First-principles data

crystal	symmetry	case	measured	theory	calculated band gap [eV]
In3PAs2	P3m1	P3m1 order with 17% unlike pairs	In3PAs2 (alloy, F-43m): band gap 0.7 eV (0 K, transmission edge and photoluminescence)	HSEsol	0.61